Simulation summary

GaInN2 (space group P3m1, No. 156), V_N[0] (next to 1 Ga and 3 In), 36-atom cell; DFT (PBE) (remark: doubtful); calculated widest gap near the Fermi level: 1.165 eV [experiment: In0.5Ga0.5N (alloy, wurtzite, P63mc): band gap 1.75 eV (film, 295 K, optical absorption)]
Zn3MgTe4 (space group I-42m, No. 121), Zn_i[0], 32-atom cell; PBE+D3; calculated widest gap near the Fermi level: 0.299 eV; calculated gap between filled and empty levels: 0.167 eV [experiment: undoped Zn3MgTe4 (alloy, F-43m): band gap 2.4 eV (UV-vis-NIR transmittance)]
ZnMgTe2 (space group P-4m2, No. 115), Sb_Te, 6.25% Sb; HSE06+D3(BJ); calculated widest gap near the Fermi level: 1.394 eV; calculated gap between filled and empty levels: 0.660 eV; net spin moment of the cell: 1 μB; largest spin moment on one atom: 0.276 μB
zinc-blende GaAs (space group F-43m); DFT-LDA; calculated widest gap near the Fermi level: 0.278 eV; calculated gap between filled and empty levels: 0.278 eV [experiment: band gap 1.43 eV (bulk)]
Zr2GeSiO8 (space group I-4, No. 82); DFT-LDA; calculated widest gap near the Fermi level: 4.047 eV; calculated gap between filled and empty levels: 4.047 eV
zinc blende ZnS, Br_S, 12.5% Br; DFT (PBE); calculated widest gap near the Fermi level: 1.859 eV; calculated gap between filled and empty levels: 0.000 eV [experiment: undoped ZnS (F-43m): band gap 3.7 eV (295 K, optical transmission)]
YLaO3 (space group R32, No. 155), V_O[0] (site 1 of 2), 40-atom cell; HSE06 hybrid DFT; calculated widest gap near the Fermi level: 3.722 eV; calculated gap between filled and empty levels: 1.516 eV
AlInP2 (space group P-4m2, No. 115), Ge_P, 12.5% Ge; DFT (PBEsol); calculated widest gap near the Fermi level: 0.477 eV; calculated gap between filled and empty levels: 0.000 eV [experiment: In0.5Al0.5P (zincblende random alloy, F-43m): smallest direct gap 2.6 eV (film, low-temperature optical absorption)]
Al2CS (space group P3m1, No. 156); SCAN; calculated widest gap near the Fermi level: 2.119 eV; calculated gap between filled and empty levels: 2.119 eV
GaSb (space group P3m1, No. 156), Ga_Sb[0], 36-atom cell; r2SCAN meta-GGA; calculated widest gap near the Fermi level: 0.222 eV; calculated gap between filled and empty levels: 0.000 eV [experiment: undoped GaSb (zincblende, F-43m): band gap 0.73 eV (300 K)]
γ-Ge3N4, Sb_Ge (4-fold site), 1 in 12; DFT (PBEsol); calculated widest gap near the Fermi level: 1.008 eV; calculated gap between filled and empty levels: 0.000 eV
WMo3S8 (space group Imm2, No. 44); r²SCAN+D3(BJ)-ATM; calculated widest gap near the Fermi level: 0.979 eV; calculated gap between filled and empty levels: 0.979 eV
SnAu2Sc2Ge (space group P-4m2, No. 115); rev-vdW-DF2; calculated widest gap near the Fermi level: 0.267 eV; calculated gap between filled and empty levels: 0.267 eV
MoWSSe3 (space group Cm, No. 8), Se_i[0], 24-atom cell; PBE0@PBE; calculated widest gap near the Fermi level: 1.430 eV; calculated gap between filled and empty levels: 1.430 eV
B2CSe (space group R3m, No. 160), V_B[0] (3-fold site), 28-atom cell; DFT (PBE) (remark: doubtful: the moment doesn't fit the electron count, so bands are partly filled on this k-mesh); calculated widest gap near the Fermi level: 0.269 eV; calculated gap between filled and empty levels: 0.000 eV
SrBr2 (space group Pnma, No. 62); HSE06@PBE; calculated widest gap near the Fermi level: 5.508 eV; calculated gap between filled and empty levels: 5.508 eV
Ta2LiNaO6 (space group R3, No. 146), Li_Na[0], 40-atom cell; HSE06@PBE; calculated widest gap near the Fermi level: 5.215 eV; calculated gap between filled and empty levels: 5.215 eV
CdPb2S2Se (space group P-3m1, No. 164); HSE06@PBE; calculated widest gap near the Fermi level: 1.046 eV; calculated gap between filled and empty levels: 1.046 eV
alpha-Ga4GeO8 (space group C2/m), Al substituting for Ga (6-fold site), 1 in 8; r2SCAN meta-GGA; calculated widest gap near the Fermi level: 3.146 eV; calculated gap between filled and empty levels: 3.146 eV
rhombohedral NbNaO3 (space group R3c, No. 161), N_O, 16.7% N; HSE06 hybrid DFT; calculated widest gap near the Fermi level: 0.879 eV; calculated gap between filled and empty levels: 0.000 eV; net spin moment of the cell: 1 μB; largest spin moment on one atom: 0.616 μB [experiment: undoped NbNaO3 (perovskite, Pbcm): band gap 3.3 eV]
Bi4Ag4Se7S (space group R3m, No. 160); r²SCAN+D3(BJ); calculated widest gap near the Fermi level: 0.511 eV; calculated gap between filled and empty levels: 0.511 eV
Zn3Mg2O5 (space group Imm2, No. 44), Fe_Zn (site 2 of 2), 1 in 9; B3LYP; calculated widest gap near the Fermi level: 1.524 eV; calculated gap between filled and empty levels: 0.955 eV; net spin moment of the cell: 4.021 μB; largest spin moment on one atom: 3.534 μB [experiment: Zn0.6Mg0.4O (alloy, wurtzite, P63mc): optical gap 4.35 eV (film, 298 K, approximate, excitonic absorption edge, barrier layers, optical transmittance)]
Al3Ga2YN6 (space group Cm, No. 8); PBE0@PBE; calculated widest gap near the Fermi level: 4.229 eV; calculated gap between filled and empty levels: 4.229 eV
AlGa3P4 (space group Pmm2, No. 25), Al_Ga[0] (site 2 of 2), 32-atom cell; HSE06@PBE; calculated widest gap near the Fermi level: 2.277 eV; calculated gap between filled and empty levels: 2.277 eV
Ga4Se3S (space group P3m1), neutral H interstitial, under +2% of biaxial strain in the (0001) plane, 32-atom cell; RPBE+D3 (remark: doubtful); calculated widest gap near the Fermi level: 0.309 eV
Na2Cd3S4 (space group P-43m); DFT (PBE); calculated widest gap near the Fermi level: 1.452 eV; calculated gap between filled and empty levels: 1.452 eV
AlN, N_i[0], 36-atom cell; PBE0@PBE (remark: doubtful); calculated widest gap near the Fermi level: 2.449 eV [experiment: undoped AlN (2H, P63mc): band gap 6.2 eV (direct)]
AlBAs2 (space group I212121, No. 24); r2SCAN meta-GGA; calculated widest gap near the Fermi level: 1.203 eV; calculated gap between filled and empty levels: 1.203 eV
Mg3ZnO4 (space group P-6m2), neutral Zn interstitial, 32-atom cell; PBE0@PBE; calculated widest gap near the Fermi level: 3.246 eV; calculated gap between filled and empty levels: 3.246 eV
LiH (space group Fm-3m, No. 225), Pb_Li, 1 in 27; WC; calculated widest gap near the Fermi level: 1.638 eV; calculated gap between filled and empty levels: 0.000 eV
monoclinic HfO2, V_O[0] (4-fold site), 24-atom cell; mBJ (remark: doubtful); calculated widest gap near the Fermi level: 2.840 eV [experiment: undoped HfO2 (monoclinic, P21/c): band gap 5.8 eV]
Cd2MgO3 (space group P-3m1, No. 164), V_Mg[0], 24-atom cell; DFT (PBE); calculated widest gap near the Fermi level: 0.249 eV; calculated gap between filled and empty levels: 0.000 eV